First-principles data

Crystal	Symmetry	Case	Method	Result	experiment
Cs2PdSe8	I41/acd	-	HSE06 hybrid DFT	V/N 35.6 Å^3/atom	-
B1 LaS	-	-	rVV10	G_iso 39.0 GPa; isotropic Young's modulus 101 GPa; Poisson coefficient ν in the isotropic approximation 0.292; elastic tensor component C11 193 GPa; elastic tensor component C12 24.7 GPa; elastic tensor component C13 24.7 GPa	-
Ba2GaTe5Y	Cmc21	-	revPBE+D3	V/N 34.0 Å^3/atom	volume 34.73 Å³/atom (153 K, diffraction)
MoO7TeZn2	P21	on the r2SCAN structure	DD-r2SCANH with spin-orbit coupling	calculated Eg^dir 5.89 eV	-
BrFeO5Te2	P21/c	-	PBE0	spin magnetic moment of Fe 3.97 Bohr magnetons	ordered moment 4.02 μB (single crystal, for Fe, amplitude of incommensurate modulated moment, combined 1.8 K and 5 K data, neutron diffraction)
EuSe2	I4/mcm	-	DFT-LDA	lattice parameter a 6.177 Å; lattice parameter c 7.392 Å	a = 6.396, c = 7.859 Å (tetragonal, single crystal, 273 K, single-crystal X-ray diffraction)
NaInO2	R-3m	-	r2SCAN+D4	V/N 12.3 Å^3/atom	-
fcc Cu	-	-	r2SCAN0	V/N 11.6 Å^3/atom	volume 11.81 Å³/atom (diffraction)